[HSE06] TiAlLaSrO6 in No. 146: calculated band gap = 4.70 eV
[HSE06] TaAlCa4O8 in No. 14: calculated band gap = 5.28 eV
[HSE06] WCuNdKO6 in No. 11 (remark: 4f levels left out): calculated band gap = 3.84 eV
[HSE06] SnS2 in No. 62: calculated band gap = 1.63 eV; vs measured: SnS2 (2H, P-3m1): band gap = 2.2 eV (indirect)
[r²SCAN+rVV10] SnSiO4 in I41/amd: calculated band gap = 3.23 eV
[HSE06] NaLiNb2Te4 in P-3m1: calculated band gap = 0.83 eV
[HSE06] Be4AlC2N in P3m1: calculated band gap = 1.91 eV
[r2SCAN] Ga5ZnNi6 in No. 187: calculated band gap = 0.00 eV
[HSE06] spinel Sc2CdSe4: calculated band gap = 1.35 eV
[HSE06] In8Ga16AsN23 in Pm: calculated band gap = 1.71 eV
[r2SCAN] Dy2O3 in No. 206 (remark: 4f levels left out): calculated band gap = 4.50 eV; vs measured: band gap = 4.9 eV (optical edge)
[HSE06] Mo3O8 in No. 65: calculated band gap = 0.00 eV
[r²SCANh] Hf16Mg15GeN32 in No. 115: calculated band gap = 0.10 eV
[r2SCAN] RuNbB in No. 51: calculated band gap = 0.00 eV; vs measured: band gap = 0 eV (a metal, no gap)
[r2SCAN] SrLi2SiSe4 in No. 121: calculated band gap = 2.38 eV
[r²SCAN+rVV10] defect chalcopyrite In2CdSe4 in No. 82: calculated band gap = 1.38 eV; vs measured: band gap = 1.3 eV (β, indirect, absorption edge)
[HSE06] Na3Er4CuPd24O32 in Imm2 (remark: 4f levels left out): calculated band gap = 0.50 eV
[HSE06] B2SO6 in P21/c: calculated band gap = 8.52 eV
[HSE06] LiCuZnTe2 in P3m1: calculated band gap = 1.52 eV
[HSE06] ReSb5O28S4 in No. 2: calculated band gap = 2.97 eV
[r²SCAN+rVV10] Al5BeMg9Cu4LiTe20 in No. 82: calculated band gap = 2.07 eV
[HSE06] AuSi7(P2O7)8 in P-1: calculated band gap = 2.19 eV
[HSE06] Ga3In2La3O12 in No. 230: calculated band gap = 4.55 eV
[HSE06] K12As4O17 in No. 1: calculated band gap = 5.00 eV